Simulation summary

Crystal  Symmetry  Case  Method  Remark  Result  observed
awaruite (Ni<sub>3</sub>Fe)  -  under uniaxial strain of -2% in the [110] direction  PBEsol+SOC  -  DOS near E<sub>F</sub> (about ±0.2 eV) 0.788 states/eV per atom; max. atomic spin moment m<sub>s</sub> 2.843 Bohr magnetons; largest absolute orbital contribution to an atom's magnetic moment 0.056 Bohr magnetons  unstrained Ni3Fe (Pm-3m): ordered moment 2.97 μB (for Fe, neutron diffraction)
tetragonal iridium boride IrB  P4/nmm  -  TM  -  DOS near E<sub>F</sub> (about ±0.2 eV) 0.323 states/eV per atom; average v<sub>F</sub> 5.252 10⁵ m/s  -
GaAl2N2Sb  I-4m2  on the lattice of GaAl2N2As  hybrid DFT (HSE06)  -  DOS near E<sub>F</sub> (about ±0.2 eV) 0.195 states/eV per atom  -
tetragonal Nb<sub>2</sub>Ni intermetallic  I4/mcm  -  hybrid DFT (HSE06)  -  DOS near E<sub>F</sub> (about ±0.2 eV) 0.859 states/eV per atom; polycrystalline shear modulus in the Voigt-Reuss-Hill approximation 58.44 GPa; Hill Young's modulus E<sub>H</sub> 160.4 GPa; elastic constant C<sub>11</sub> 294.4 GPa; elastic constant C<sub>12</sub> 194.3 GPa; elastic constant C<sub>13</sub> 140.6 GPa  -
Al5N2PSbAs  Cm  -  DFT (r2SCAN)  doubtful: it relaxed to a cell whose proportions differ from the given one's by over 8%  DOS near E<sub>F</sub> (about ±0.2 eV) 0.075 states/eV per atom  -
1T-TiSe2  P-3m1  -  HSE06+D3(BJ)  -  DOS near E<sub>F</sub> (about ±0.2 eV) 0.102 states/eV per atom  -
tetragonal VAgGa<sub>2</sub> intermetallic  P4/mmm  -  hybrid DFT (HSE06)  -  DOS near E<sub>F</sub> (about ±0.2 eV) 0.332 states/eV per atom  -
cubic HfNi<sub>4</sub>Au intermetallic  F-43m  -  HISS  -  DOS near E<sub>F</sub> (about ±0.2 eV) 0.397 states/eV per atom; polycrystalline shear modulus in the Voigt-Reuss-Hill approximation 97.75 GPa; Hill Young's modulus E<sub>H</sub> 254.1 GPa; elastic constant C<sub>11</sub> 327.5 GPa; elastic constant C<sub>12</sub> 153.4 GPa; elastic constant C<sub>44</sub> 105.6 GPa  -
tetragonal TiNbWAl intermetallic  P4mm  P = 2.5 GPa  HISS+SOC  -  DOS near E<sub>F</sub> (about ±0.2 eV) 0.287 states/eV per atom; average v<sub>F</sub> 3.991 10⁵ m/s  -
Sr2Al3Sn  R-3m  -  hybrid DFT (HSE06)  -  DOS near E<sub>F</sub> (about ±0.2 eV) 0.357 states/eV per atom  -
Y2ZrScP2  Immm  -0.8% biaxial strain in the (001) plane  r2SCAN+D3(BJ)  -  DOS near E<sub>F</sub> (about ±0.2 eV) 1.007 states/eV per atom; E<sub>strained</sub> − E<sub>unstrained</sub> 1.603 meV atom⁻¹; average in-plane stress (σ<sub>xx</sub> + σ<sub>yy</sub>)/2 (tensile > 0) -1.569 GPa  -
tetragonal scandium hafnium nitride ScHfN<sub>2</sub>  P4/mmm  -  SCAN  -  DOS near E<sub>F</sub> (about ±0.2 eV) 0.211 states/eV per atom; average v<sub>F</sub> 9.375 10⁵ m/s  -
trigonal Pt<sub>2</sub>Se<sub>3</sub>Te  P3m1  -  rVV10  -  DOS near E<sub>F</sub> (about ±0.2 eV) 0.321 states/eV per atom  -
CaPt3B  P4mm  -  BEEF-vdW  -  DOS near E<sub>F</sub> (about ±0.2 eV) 0.347 states/eV per atom  -
tetragonal titanium tungsten antimonide TiW<sub>2</sub>Sb  P4<sub>2</sub>/mmc  -  BEEF-vdW  -  DOS near E<sub>F</sub> (about ±0.2 eV) 0.544 states/eV per atom  -
cubic W<sub>3</sub>Zn intermetallic  Pm-3n  with the lattice vectors of Nb<sub>3</sub>Zn  WC  -  DOS near E<sub>F</sub> (about ±0.2 eV) 0.443 states/eV per atom  -